With SCAN, we obtain for W3Ge [Pm-3n] a volume per atom of 15.0 Å³/atom.
Calculations on PbSnS3 [Cmcm] with r2SCAN+SOC yield a volume per atom of 23.8 Å³/atom.
With MACE-MPA-0 (machine-learned potential), we obtain for Np3Se4 [I-43d] (+2.4% uniaxial strain along [001]) a volume per atom of 23.8 Å³/atom. When unstrained Np3Se4 (I-43d) is measured, the volume is 24.56 Å³/atom (diffraction).
Calculations on ZrNiAs [Cmcm] (biaxially strained by +1.6% in the (001) plane) with rev-vdW-DF2 yield a volume per atom of 17.0 Å³/atom.
With PET-OMat-S+D3(BJ) (machine-learned potential), we obtain for β-KrF2 [P42/mnm] (at 8 GPa) a volume per atom of 15.8 Å³/atom.
With r2SCAN, we obtain for ScV2In4 [I4/mmm] (at 8 GPa) a volume per atom of 18.3 Å³/atom.
Calculations on β-PbO [Pbcm] with rev-vdW-DF2 yield a volume per atom of 19.7 Å³/atom. When it is measured, the volume is 19.30 Å³/atom (diffraction).
Calculations on CsPtF6 [R-3m] (uniaxial strain ∥ [1-100]: -1%) with r2SCAN yield a volume per atom of 18.0 Å³/atom.
With rigid-ion Morse (force field), we obtain for Sr4Ti3O10 [I4/mmm] a volume per atom of 12.8 Å³/atom.
With PET-OMat-S (machine-learned potential), we obtain for TlAlPAs [I41md] a volume per atom of 21.3 Å³/atom.
Calculations on tetragonal barium tungstate (biaxially strained by +1% in the (100) plane) with PBEsol yield a volume per atom of 16.7 Å³/atom.
With r2SCAN+D3(BJ), we obtain for LuSe5 [Cmcm] (at 4.5 GPa) a volume per atom of 23.7 Å³/atom.
With PBEsol, we obtain for BaSrCo4P8 [P4/mmm] a volume per atom of 16.5 Å³/atom.
With HSE06, we obtain for potassium tantalate (KTaO3) [Cmmm] a volume per atom of 13.4 Å³/atom. As measured, KTaO3 (Pm-3m) has a volume of 12.69 Å³/atom (298 K, diffraction).
With vdW-DF2, we obtain for Ge3PbC6 [R3m] a volume per atom of 13.5 Å³/atom.
Calculations on CsK2MnS4 [I-42m] with HSE06 yield a volume per atom of 33.2 Å³/atom.
Calculations on Mn6Fe3Co2Ni [Cm] (Cm chemical order, 33% hetero-pairs) with PBEsol yield a volume per atom of 10.1 Å³/atom.
Calculations on TiTe3 [P4/mmm] with r2SCAN yield a volume per atom of 28.9 Å³/atom.
With MACE-MPA-0 (machine-learned potential), we obtain for Fe2AsBr [R3m] (remark: not the ground state; doubtful: it relaxed to a cell whose proportions differ from the given one's by over 8%) a volume per atom of 18.9 Å³/atom.
With rev-vdW-DF2, we obtain for Al3B5N8 [P-6m2] a volume per atom of 11.3 Å³/atom.
Calculations on Ge2Si3C2 [R3m] (at 4.5 gigapascals) with PBEsol yield a volume per atom of 14.1 Å³/atom.
Calculations on hcp magnesium [P63/mmc] (biaxially strained by +3% in the (0001) plane) with LDA (remark: doubtful: the k-mesh, or the interpolation on it, may be too coarse) yield a volume per atom of 22.7 Å³/atom. Experimentally, unstrained Mg (P63/mmc) has a volume of 23.79 Å³/atom (diffraction).
With AM05, we obtain for Na2CdGeS4 [I-42m] a volume per atom of 25.2 Å³/atom.
With PBEsol, we obtain for Sc2Ga3 [Immm] (biaxially strained by +1% in the (100) plane) a volume per atom of 18.5 Å³/atom.
Calculations on ZrCo3B2 [P6/mmm] with PBEsol yield a volume per atom of 10.0 Å³/atom. As measured, it has a volume of 10.39 Å³/atom (diffraction).
Calculations on C10H2F2O2S2 [C2/c] with HSE06+D3 yield a volume per atom of 13.5 Å³/atom.
Calculations on Tl2NiV3O8 [R-3m] with PBE+U yield a volume per atom of 12.9 Å³/atom.
With HSEsol, we obtain for SnPtO4 [Cmmm] (biaxially strained by -0.75% in the (100) plane) a volume per atom of 11.0 Å³/atom.
Calculations on VCu8 [I4/mmm] with PBEsol yield a volume per atom of 11.7 Å³/atom.
Calculations on YCuF6 [R-3] with SevenNet-l3i5 (machine-learned potential) yield a volume per atom of 15.5 Å³/atom.
Calculations on GaSCl [Amm2] (biaxially strained by +1.5% in the (001) plane) with PET-OMAD-S+D3(BJ) (machine-learned potential) (remark: doubtful: it relaxed to a cell whose proportions differ from the given one's by over 8%) yield a volume per atom of 24.0 Å³/atom.
Calculations on Pd2HfGe2 [I4/mmm] with rVV10 yield a volume per atom of 17.7 Å³/atom.